First-principles data

[PET-OMat-S (machine-learned potential)] shandite-type Ni3Sn2S2 (R-3m), biaxial ε_∥ = +1.5%, (0001) plane: mean atomic volume = 16.9 Å³ per atom; vs measured: unstrained Ni3Sn2S2 (R-3m): volume 16.25 Å³/atom (diffraction)
[r²SCAN] plattnerite (PbO2), under 6 GPa: mean atomic volume = 13.6 Å³ per atom; vs measured: PbO2 (P42/mnm) at ambient pressure: volume 13.88 Å³/atom (diffraction)